According to GGA-PBEsol, NbAs (I41md) (+2% biaxial strain in the (001) plane) has a lowest ω_opt(Γ) (< 0 if imaginary) of 141.9 cm-1. At the GGA-PBEsol level, WO3 (No. 113) shows an energy relative to the Pm-3m phase of -22.47 meV/atom. According to r²SCAN, MoZrN2 (No. 164) has an average volume per atom of 11.1 Å³ per atom. According to PBE+D3(BJ), W2Ta2Se7Te (No. 1) (remark: doubtful: it relaxed to a cell whose proportions differ from the given one's by over 8%) has a ΔHf of -0.60 eV per atom. At the PBE0@PBE level, chernovite-(Y) (YAsO4) (+0.8% uniaxial deformation along [100]) shows a calculated direct gap Eg,dir of 6.389 eV. Experimentally, TlInS2 (P63/mmc) has a volume of 23.63 Å³/atom (diffraction). At the PET-OMAD-S (machine-learned potential) level, TlInS2-III shows an average volume per atom of 23.3 Å³ per atom. According to LAK, Ge2Si9C (No. 156) (remark: doubtful: it includes the strain energy of another functional's geometry) has a ΔHf of 0.20 eV per atom. As measured, Fe (Im-3m) has a shear modulus of 82 GPa (α bcc), a Young's modulus of 211.4 GPa (bcc) and a C11 of 237 GPa (α, bcc, single crystal, 298 K). At the revPBE level, bcc Fe (No. 229) shows a density of states N(E) averaged over approximately EF ± 0.2 eV of 0.982 states/eV per atom, a mean Fermi velocity ⟨vF⟩ of 3.848 10⁵ m/s, a degree of spin polarisation around EF of 42.50 %, a shear modulus (VRH average) of 72.51 GPa, a VRH Young's modulus of 190.3 GPa and an elastic stiffness c11 of 245.3 GPa. At the HSEsol level, MnHfBa2O6 (No. 123) (remark: not the ground state) shows a highest spin moment of any atom of 3.103 μB. According to MACE-MPA-0+D3(BJ) (machine-learned potential), ScInCu2O4 (No. 10) has a shear modulus (VRH average) of 35.90 GPa, a VRH Young's modulus of 98.64 GPa, a Poisson's ratio from the Hill-averaged bulk and shear moduli of 0.374, a polycrystalline longitudinal elastic wave velocity vl of 5.734 km s⁻¹, a transverse elastic wave velocity in the polycrystal of 2.574 km s⁻¹ and a Debye temperature (elastic) of 363.6 K. According to optB86b-vdW, Be (No. 194) (+0.8% isotropic strain within the (0001) plane) has a lowest ω_opt(Γ) (< 0 if imaginary) of 460.8 cm-1. According to GGA-PBEsol, Zn2SeTe (P-4m2) has a ΔHf of -0.51 eV per atom. According to GGA-PBEsol, Zn3InAlO6 (R3m) has a cell length a of 3.253 Å, a lattice parameter c of 41.37 Å, a calculated density of 5.700 g/cm³ and a mean nearest-neighbour (NN) spacing of 1.953 Å. According to HSE06, TiPbO2S (No. 123) (at 2.5 GPa) has a calculated band gap of 0.65 eV. According to PET-MAD-S 1.6 (machine-learned potential), a 2D sheet of InBiSb4Te9 (ε_biax = -1.6% in plane) has a strain-induced change in total energy of 3.617 meV/atom and an average in-plane stress σ2D (+ tensile, − compressive) of -1.169 N/m. At the GGA-PBEsol level, Ti2PbBaO6 (No. 38) (at 3 GPa) (remark: doubtful) shows an orientationally averaged effective hole mass (harmonic average) of 0.887 m₀.